- HfTaW4 in C2/m, No. 12: PET-MAD-S 1.6 (machine-learned potential) modulus of rigidity (Hill average) 94.30 GPa, polycrystalline Young's modulus (Hill) 242.6 GPa, Poisson's ratio from the Hill-averaged bulk and shear moduli 0.286, longitudinal wave velocity of the polycrystalline aggregate 4.203 km/s, transverse acoustic velocity v_T in polycrystalline form 2.300 km/s, elastic Debye temperature θ_D 297.0 K
- Au2Sc2Zn3 in C2/m, No. 12, (100) biaxial strain, ε = -2.4%: r2SCAN mean atomic volume 17 Å³ per atom
- NiAs-type aluminum arsenide in P63/mmc, No. 194, uniaxial strain ε = -1% along [0001]: MACE-MPA-0 (machine-learned potential) mean atomic volume 18 Å³ per atom; vs measured: unstrained AlAs (F-43m): volume = 22.67 Å³/atom (diffraction)
- Hf4C3S in Cmmm: MACE-MPA-0 (machine-learned potential) modulus of rigidity (Hill average) 139.7 GPa, polycrystalline Young's modulus (Hill) 346.7 GPa, Poisson's ratio from the Hill-averaged bulk and shear moduli 0.241, longitudinal wave velocity of the polycrystalline aggregate 5.862 km/s, transverse acoustic velocity v_T in polycrystalline form 3.423 km/s, elastic Debye temperature θ_D 473.3 K
- In5SbS9 in P31m: rev-vdW-DF2 heat of formation -0.6 eV atom⁻¹
- Zr2TiS4Se2 in P3m1, +1% uniaxial strain along [11-20]: SevenNet-l3i5+D3(BJ) (machine-learned potential) strain energy per atom 0.665 meV atom⁻¹, σ_uniaxial (tensile > 0) 0.980 GPa
- cadmium metastannate in R32, No. 155: PBEsol heat of formation -1.5 eV atom⁻¹
- Sc4ZrCd5 in P4/mmm, on the lattice of Sc4ZrZn5: WC density of states within about 0.2 eV of the Fermi energy 1.093 states/eV per atom
- CuIn4Ir3La2 in P-4m2, No. 115: PET-OMat-S (machine-learned potential) heat of formation -0.4 eV atom⁻¹
- Al6Ru5 in Immm, No. 71: r2SCAN+rVV10 density of states within about 0.4 eV of the Fermi energy 0.673 states/eV per atom
- Hf3NiRu2 in P4/mmm, No. 123: HSEsol calculated band gap 0.0 eV
- C in Fd-3m: PET-OMAD-S (machine-learned potential) mean atomic volume 6 Å³ per atom; vs measured: volume = 5.67 Å³/atom (303 K, diffraction)